Simulation summary

rocksalt magnesium sulphide | HSE | volume: 17.5 Å^3/atom [experiment: volume 17.61 Å³/atom (diffraction)]